CeSnO4 (space group P4/nmm), 2 + 2 superlattice | MACE-MPA-0 (machine-learned potential) | average volume per atom 12.4 Å³/atom
Ni3Nb (space group P63/mmc) | PBEsol | average volume per atom 11.9 Å³/atom [measured: Ni3Nb (Pmmn): volume = 12.32 Å³/atom (diffraction)]
TiSeS (space group P-4m2), 2 + 2 superlattice | PBEsol | average volume per atom 19.8 Å³/atom
orthorhombic palladium monosilicide | r2SCAN | average volume per atom 14.8 Å³/atom [measured: volume = 14.65 Å³/atom (diffraction)]
L12 Pt3Ag (space group Pm-3m) | r2SCAN | average volume per atom 15.7 Å³/atom [measured: volume = 14.83 Å³/atom (diffraction)]
YCoFeGe2 (space group I-4m2) | PBEsol | average volume per atom 15.4 Å³/atom
Cu2TlScO4 (space group P-6m2), superlattice with a 2 + 2 repeat | PBEsol | average volume per atom 13.8 Å³/atom
GaHf2 (space group I4/mcm) | PBEsol | average volume per atom 19.3 Å³/atom [measured: volume = 19.74 Å³/atom (diffraction)]
Ca2SnPbAsP (space group Pm), 2 + 2 superlattice | PBEsol | average volume per atom 26.4 Å³/atom
ordered ZrCuSi0.5Ge0.5P (space group P-4m2), superlattice with a 1 + 1 repeat | PBEsol | average volume per atom 15.0 Å³/atom
MoO3 (molybdenum trioxide) (space group P63) | PET-MAD-S 1.6 (machine-learned potential) | average volume per atom 12.2 Å³/atom [measured: MoO3 (Pnma): volume = 12.69 Å³/atom (diffraction)]
Al4CuCoTi4 (space group P4mm), superlattice with a 2 + 2 repeat | PBEsol | average volume per atom 14.5 Å³/atom
PdNb5 (space group P4/mmm) | PET-OMAD-S (machine-learned potential) | average volume per atom 17.1 Å³/atom
Fe2KSe2 (space group I4/mmm) | PET-OMat-S (machine-learned potential) | average volume per atom 20.9 Å³/atom
davemaoite (calcium metasilicate) (space group Pm-3m) | rigid-ion Morse (force field) | average volume per atom 9.7 Å³/atom [measured: CaSiO3 (P-1): volume = 13.26 Å³/atom (diffraction)]
YS2 (yttrium disulfide) (space group Immm) | r2SCAN | average volume per atom 22.7 Å³/atom
Ti2Al3Pt3 (space group R-3m), 1 + 1 superlattice | PBEsol | average volume per atom 14.9 Å³/atom
TiTaSi (space group P4/mbm), superlattice with a 1 + 1 repeat | HSE03 | average volume per atom 15.6 Å³/atom
ordered ScTa0.5Nb0.5N2 (space group R3m), superlattice with a 1 + 1 repeat | HSE06 | average volume per atom 10.8 Å³/atom
InAuHf (space group F-43m) | WC | average volume per atom 21.8 Å³/atom
Cu3PtCo2 (space group Amm2) | SevenNet-0 (machine-learned potential) | average volume per atom 12.5 Å³/atom
In2ZnGeP4 (space group I-42m) | HSE06 | average volume per atom 22.8 Å³/atom
WTa2 (space group P4/mmm) | r2SCAN | average volume per atom 17.2 Å³/atom
MgCaPN3 (space group Cm), superlattice with a 2 + 2 repeat | PBEsol | average volume per atom 12.3 Å³/atom
WN2 (tungsten dinitride) (space group P-6m2) | r2SCAN | average volume per atom 9.6 Å³/atom [measured: WN2 (R-3m): volume = 13.18 Å³/atom (diffraction)]
AgAlSe2 (silver aluminum selenide) (space group Pmn21) | PBEsol | average volume per atom 24.3 Å³/atom [measured: AgAlSe2 (I-42d): volume = 23.83 Å³/atom (diffraction)]
Pd3Sc2Sm (space group P4/mmm) | MACE-MPA-0 (machine-learned potential) | average volume per atom 19.7 Å³/atom
ordered Cs0.5K0.5AuCl4 (space group C2), superlattice with a 1 + 1 repeat | PBEsol | average volume per atom 29.6 Å³/atom
AuCuBa4As2 (space group P4/nmm), superlattice with a 2 + 2 repeat | PBEsol | average volume per atom 29.9 Å³/atom
Heusler TiFe2Si | r2SCAN | average volume per atom 11.3 Å³/atom
GaIr2Ge (space group Pmc21), superlattice with a 1 + 1 repeat | PBEsol | average volume per atom 14.8 Å³/atom
MoCoRhAl3 (space group Pmma), 2 + 2 superlattice | SevenNet-l3i5 (machine-learned potential) | average volume per atom 13.5 Å³/atom